Computed values

PBEsol+DMFT predicts that intermetallic Fe2Pt3 (010) [Fdd2] (6.5 Å thick layer) has a theoretical VBM–CBM gap of 0.00 eV.
HISS predicts that the (110) surface of ZrCd [P4/nmm] (4.3 Å film) has a theoretical VBM–CBM gap of 0.00 eV.
hybrid DFT (HSE06) predicts that a (11-20) film of Gd2O3 (about 7 Å thick, with Ga for the outermost Gd) has a theoretical VBM–CBM gap of 3.15 eV.
hybrid DFT (HSE06) gives the (100) facet of strontium titanium nitride (SrTiN2) [P4/nmm] (13.5 Å thick layer) a theoretical VBM–CBM gap of 2.36 eV. Experimentally, bulk SrTiN2 (P4/nmm) has a band gap of 1.63 eV (polycrystal, optical absorption edge).